DFT results

Rb2InBiI6 [R3], at 4 GPa | DFT (r2SCAN) (remark: without LO-TO splitting) | highest zone-center phonon: 138 cm⁻¹
TeO₂ [P2₁2₁2₁] | DFT (r2SCAN) (remark: without LO-TO splitting) | highest zone-center phonon: 820 cm⁻¹; vs experiment: TeO2 (alpha-TeO2 tetragonal, P41212): highest zone-centre phonon = 784 cm⁻¹ (single crystal, polarized Raman)
Ga₃NAs₂ [P3m1] | HSEsol (remark: without LO-TO splitting) | highest zone-center phonon: 603 cm⁻¹
Hf₂TiN₂ [R3m] | PET-MAD-S 1.6 (machine-learned potential) (remark: without LO-TO splitting) | highest zone-center phonon: 563 cm⁻¹
Ba₂HfSe₄ [I4/mmm] | hybrid DFT (HSE06) (remark: without LO-TO splitting) | highest zone-center phonon: 232 cm⁻¹
HfCoGe [P4/nmm] | DFT-PBEsol (remark: without LO-TO splitting) | highest zone-center phonon: 297 cm⁻¹
Cs₃AsO₄ [P6₃], in the unit cell of Tl₃AsO₄ | DFT (r2SCAN) (remark: without LO-TO splitting) | highest zone-center phonon: 809 cm⁻¹
ScAs₃Se₆ [R3m] | r2SCAN+D3(BJ) (remark: without LO-TO splitting) | highest zone-center phonon: 302 cm⁻¹
L12 Fe₃Ga [Pm3̄m], -2% (001) biaxial strain | vdW-DF2 (remark: without LO-TO splitting) | highest zone-center phonon: 269 cm⁻¹
MoNi₆Zn [P4/mmm], in the unit cell of MoPd₆Zn | hybrid DFT (HSE06) (remark: without LO-TO splitting) | highest zone-center phonon: 196 cm⁻¹
Ag₂AlGaS₄ [I4̄] | PET-OMAD-S (machine-learned potential) (remark: without LO-TO splitting) | highest zone-center phonon: 421 cm⁻¹
InSbO3 [R3m] | DFT (r2SCAN) (remark: without LO-TO splitting) | highest zone-center phonon: 686 cm⁻¹